DFT results

compound  symmetry  system  functional  remark  magnetization M [Bohr magnetons per atom]  experimental value
L10 NiFe  P4/mmm, No. 123  pressure: 3 GPa  PBE  -  1.62  Fe0.5Ni0.5 (alloy, Fm-3m) at ambient pressure: saturation moment per atom = 1.65 μB (magnetisation)
trigonal CoNi<sub>2</sub>  P-3m1, No. 164  under +4.5% shear between [1-100] and [0001]  PBEsol  -  0.98  -
hexagonal WReS<sub>4</sub>  P-6m2, No. 187  -  PBEsol  -  0.03  -
W3ReSe8  P-6m2  -  optB86b-vdW  -  0.00  -
rhombohedral Li<sub>3</sub>CuF<sub>6</sub>  R-3, No. 148  -  LAK  -  0.20  -
monoclinic Fe<sub>5</sub>Pt<sub>2</sub>Ni<sub>3</sub>  P2/m, No. 10  -  r²SCAN  -  1.73  -
trigonal Fe<sub>3</sub>CoPt<sub>2</sub>  P3m1, No. 156  -  PBE  -  1.68  -
MnP-type iron monophosphide  Pnma, No. 62  (010)-plane biaxial strain: -3%, cell clamped out of plane  PBE  -  0.00  -
CsCl-type CoSi  Pm-3m  -  LDA  doubtful  0.24  -
Co3Fe2Ni  Pmm2  -  PBEsol  -  1.74  -
monoclinic H<sub>2</sub>MnO<sub>2</sub>  C2/m, No. 12  -  rVV10  -  0.00  -
rhombohedral CoNi<sub>2</sub>Cu  R3m, No. 160  uniaxially strained by +2.4% along [11-20], zero transverse strain  PBEsol  -  0.70  -
orthorhombic La<sub>4</sub>FeCuO<sub>8</sub>  Cmmm, No. 65  -  PBEsol  -  0.22  -
trigonal cobalt(II) iodide (CoI<sub>2</sub>)  P-3m1, No. 164  pressure: 2 GPa  LDA  -  0.33  -
monoclinic KVSn<sub>3</sub>O<sub>8</sub>  Cm, No. 8  -  r²SCAN  -  0.15  -
rhombohedral MgMn<sub>4</sub>S<sub>6</sub>  R-3, No. 148  ε<sub>biax</sub> = -1.2% in the (0001) plane  WC  -  0.03  -
monoclinic Mn<sub>2</sub>STe  Pm, No. 6  +0.75% uniaxial strain parallel to [100]  HSE06  -  0.00  -
MnTaSe2Te2  P-6m2  -  r²SCAN  not the ground state  0.58  -
orthorhombic FeRhPdAl  Pmmm, No. 47  -  PBEsol  not the ground state  0.84  -
FePdB2  Amm2  -  PBE  -  0.36  -
FeCo3  P4/mmm  -  LDA  -  1.77  -
orthorhombic YAgCr<sub>2</sub>O<sub>6</sub>  Pmn2<sub>1</sub>, No. 31  -  PBE+U  -  0.40  -
tetragonal Eu<sub>2</sub>CrGa<sub>8</sub>  P4/mmm, No. 123  -  PBE+U  -  1.03  -
orthorhombic LuEu<sub>2</sub>Rh<sub>3</sub>Si<sub>8</sub>  Immm, No. 71  -  PBE+U  -  1.00  -
nickel (Ni)  -  -  WC  -  0.61  saturation moment per atom = 0.604 μB (fcc)
rhombohedral MnHfO<sub>3</sub>  R-3, No. 148  -  r2SCAN+rVV10  -  0.00  -
tetragonal CoPt<sub>4</sub>Ni<sub>3</sub>  P4mm, No. 99  -  PBE  -  0.68  -
Mn3PdN  P-4m2  with the lattice vectors of Mn3AgN  PBEsol  -  0.00  -
MnCoGe  P63/mmc  -  PBEsol  -  0.93  net moment = 0.927 μB/atom
orthorhombic BaSr<sub>2</sub>Ru<sub>3</sub>O<sub>9</sub>  Cmmm, No. 65  -  PBEsol  -  0.32  -
hexagonal MnZn<sub>3</sub>  P6<sub>3</sub>/mmc, No. 194  -  PBE  -  0.79  -
cubic Mn<sub>3</sub>Ga  Pm-3n, No. 223  -  PBE  not the ground state; doubtful  0.27  Mn3Ga (D0_22, I4/mmm): saturation moment per atom = 0.1 μB